Computed values

When BaPd2Sb2 [P4/mmm] (on the lattice of BaPd2As2) is calculated with PBEsol, the minimum optical phonon frequency ω_min at the Γ point (imaginary modes negative) is 66.02 1/cm.
We ran GLLB-SC on erniggliite (Tl2As2SnS6) (+2.4% biaxial strain in (0001), no Poisson relaxation) and found that its calculated min. direct gap is 1.716 eV. Experiment gives unstrained Tl2As2SnS6 (P-3) a band gap of 1.68 eV (powder, diffuse reflectance).
When ScAlO3 [R32] is calculated with revTPSS, the conduction-band effective mass is 1.74 mₑ.
When W3MoSe6Te2 [Pmm2] (+1% uniaxial strain along [001]) is calculated with PBEsol (remark: doubtful: the k-points may have missed a band edge, or a crossing of bands), the conduction-band effective mass is 0.60 mₑ.
When YScInN3 [P3m1] (-2.4% biaxial strain in the (11-20) plane, other dimensions held) is calculated with PBEsol, the nearest-neighbor distance averaged over all atoms is 2.247 Å, the shortest In nearest-neighbour distance is 2.263 Å and the largest In–ligand distance in the first coordination shell is 2.327 Å.
We ran r2SCAN on high quartz (SiO2) and found that its formation enthalpy is -3.05 eV atom⁻¹. Measurements on SiO2 (alpha, P3121) find a formation enthalpy of -910.94 kJ/mol, or -3.1471 eV/atom (298 K).
When GeAl [Cmmm] is calculated with optB86b-vdW, the calculated VBM–CBM gap is 0.00 eV.
When CoFe [Imma] (+0.8% biaxial strain parallel to (001)) is calculated with MACE-MPA-0 (machine-learned potential), the average volume per atom is 11.7 Å³/atom. As measured, unstrained CoFe (Pm-3m) has a volume of 11.66 Å³/atom (diffraction).
We ran PBE+D3(BJ) on Cd2SSe [P3m1] (-1.2% biaxial strain in the (0001) plane) and found that its average volume per atom is 26.4 Å³/atom.
We ran r2SCAN on face-centered cubic Au and found that its electronic DOS in a window of about ±0.2 eV centered on the Fermi energy is 0.271 states/eV per atom, its average vF is 14.23 10⁵ m/s, its G_VRH is 19.13 GPa, its modulus of elasticity (Hill average) is 55.12 GPa, its elastic modulus C11 is 170.5 GPa and its elastic modulus C12 is 147.7 GPa. As measured, it has a shear modulus of 27.5 GPa, a Young's modulus of 74.5 GPa (electrodeposit), a C11 of 201.6 GPa (single crystal, 0 K) and a C12 of 157 GPa (single crystal, 298 K, adiabatic).
We ran r2SCAN on MgZnO2 [Pmn21] (remark: doubtful) and found that its mh* (harmonic average over directions) is 0.950 mₑ.
When ZrTi2Zn2Sn2 [Fmmm] is calculated with PET-MAD-S 1.6 (machine-learned potential), the minimum optical phonon frequency ω_min at the Γ point (imaginary modes negative) is 75.70 1/cm.
When SrRuO3 [Imma] is calculated with PBEsol (remark: doubtful: it includes the strain energy of another functional's geometry), the formation enthalpy is -1.86 eV atom⁻¹.
When SnSi3 [R3m] is calculated with HSE03, the calculated VBM–CBM gap is 0.57 eV.
We ran PET-OMat-S (machine-learned potential) on WNb3Mo2C3 [P3m1] and found that its compression modulus is 240 GPa.
We ran PBE on GeNbCSn [Pmm2] and found that its mass per unit volume is 6.161 g cm⁻³, its nearest-neighbor distance averaged over all atoms is 2.255 Å, its unit cell dimension a is 3.311 Å, its lattice constant b is 3.737 Å, its lattice parameter c is 6.454 Å and its average distance from the Nb site to its 2 nearest neighbors is 2.074 Å.